Simulation summary

When Si2ON2 [Cmc21] is calculated with SCAN, the elastic stiffness coefficient c<sub>33</sub> is 346 GPa, the elastic stiffness coefficient c<sub>44</sub> is 147 GPa and the elastic stiffness coefficient c<sub>66</sub> is 79.8 GPa.

When cubic SrF2 [Fm-3m] is calculated with MS2, the elastic stiffness coefficient c<sub>33</sub> is 129 GPa, the elastic stiffness coefficient c<sub>44</sub> is 34.3 GPa and the elastic stiffness coefficient c<sub>66</sub> is 34.3 GPa. Experiment gives SrF2 (Fm-3m) a C44 of 31.28 GPa (fluorite, single crystal, 300 K, ultrasonic).

We ran HSEsol on LaB6 [Pm-3m] and found that its elastic stiffness coefficient c<sub>33</sub> is 509 GPa, its elastic stiffness coefficient c<sub>44</sub> is 94.1 GPa and its elastic stiffness coefficient c<sub>66</sub> is 94.1 GPa. Experiment gives it a C44 of 90.1 GPa (single crystal, 300 K, sound velocity).

When chalcopyrite AgGaS<sub>2</sub> [I-42d] is calculated with revPBE+D3, the elastic stiffness coefficient c<sub>33</sub> is 73.5 GPa, the elastic stiffness coefficient c<sub>44</sub> is 5.2 GPa and the elastic stiffness coefficient c<sub>66</sub> is 29.6 GPa. In the lab, it shows a C33 of 75.1 GPa (chalcopyrite), a C44 of 24.1 GPa (tetragonal, single crystal, 298 K) and a C66 of 30.8 GPa (tetragonal, single crystal, 298 K).

When LaNiO<sub>2</sub> [P4/mmm] is calculated with r2SCAN+rVV10, the elastic stiffness coefficient c<sub>33</sub> is 265 GPa, the elastic stiffness coefficient c<sub>44</sub> is 50.6 GPa and the elastic stiffness coefficient c<sub>66</sub> is 91.1 GPa.

When orthorhombic BeSiN<sub>2</sub> [Pna2<sub>1</sub>] is calculated with optB88-vdW, the elastic stiffness coefficient c<sub>33</sub> is 517 GPa, the elastic stiffness coefficient c<sub>44</sub> is 158 GPa and the elastic stiffness coefficient c<sub>66</sub> is 186 GPa.

We ran r2SCAN+D4 on α-As<sub>2</sub>Te<sub>3</sub> [C2/m] and found that its elastic stiffness coefficient c<sub>33</sub> is 39.9 GPa, its elastic stiffness coefficient c<sub>44</sub> is 33.2 GPa and its elastic stiffness coefficient c<sub>66</sub> is 9.4 GPa.

When bcc W is calculated with optB88-vdW, the elastic stiffness coefficient c<sub>33</sub> is 514 GPa, the elastic stiffness coefficient c<sub>44</sub> is 137 GPa and the elastic stiffness coefficient c<sub>66</sub> is 137 GPa. Experimentally, W (Im-3m) has a C44 of 160.8 GPa (295 K, ultrasonic interferometry).

We ran r²SCAN on Be<sub>3</sub>Al<sub>2</sub>Si<sub>6</sub>O<sub>18</sub> [P6/mcc] and found that its elastic stiffness coefficient c<sub>33</sub> is 288 GPa, its elastic stiffness coefficient c<sub>44</sub> is 65.8 GPa and its elastic stiffness coefficient c<sub>66</sub> is 90.6 GPa. Measurements on it find a C33 of 283.4 GPa (hexagonal, single crystal, 298 K), a C44 of 66.1 GPa (hexagonal, single crystal, 298 K) and a C66 of 86.6 GPa (beryl, single crystal, bending and twisting rods).

When zinc blende InSb is calculated with r2SCAN0, the elastic stiffness coefficient c<sub>33</sub> is 73.2 GPa, the elastic stiffness coefficient c<sub>44</sub> is 33.6 GPa and the elastic stiffness coefficient c<sub>66</sub> is 33.6 GPa. When it is measured, the C44 is 30.71 GPa (single crystal, 300 K).

We ran PBE+D3 on forsterite (Mg<sub>2</sub>SiO<sub>4</sub>) and found that its elastic stiffness coefficient c<sub>33</sub> is 316 GPa, its elastic stiffness coefficient c<sub>44</sub> is 78.3 GPa and its elastic stiffness coefficient c<sub>66</sub> is 66.0 GPa.

We ran PBE+D3 on gamma-Ge3N4 [Fd-3m] and found that its elastic stiffness coefficient c<sub>33</sub> is 366 GPa, its elastic stiffness coefficient c<sub>44</sub> is 221 GPa and its elastic stiffness coefficient c<sub>66</sub> is 221 GPa.